First-principles data

Formula, Symmetry, Case, Theory, Remark, Cell volume per atom [Å³ per atom], experimental value
Al3 Rh2 Ti1, P4/mmm, +1.5% biaxial strain parallel to (001), PET-OMat-S (machine-learned potential), -, 14.7, -
Ga1 In1 Se2, P3m1, under 2 GPa pressure, rVV10, -, 26.5, -
Mo1 Pt3 Zn2, P4/mmm, -, PET-OMat-S (machine-learned potential), -, 14.9, -
NbFeSb, F-43m, -, MS-B86bl, -, 17.2, -
corundum-type V2O3, -, [0001] axis strained uniaxially by +0.8%, GGA-PBEsol, doubtful, 9.4, unstrained V2O3 (R-3c): volume 9.91 Å³/atom (diffraction)
Cd2 Mg1 Se1 Te2, P3m1, -, r²SCAN, -, 32.3, -
Al2 In1, I4/mmm, -, AM05, -, 19.2, -
Fe1 Pd1 Pt1 Ta1, I-4m2, +2% biaxial strain parallel to (001), EAM (force field), doubtful: it relaxed to a cell whose proportions differ from the given one's by over 8%, 14.7, -
Cd1 O2 Zn1, R3m, -, GGA-PBEsol, -, 13.8, -
Sc2AuIn, P4/mmm, at 2 GPa, BLYP, -, 21.6, -
Bi1 In1, P4/nmm, -, HSEsol, -, 29.4, volume 29.88 Å³/atom (diffraction)
As1 B4 N2 P1, P3m1, under 12 GPa pressure, HISS, -, 8.6, -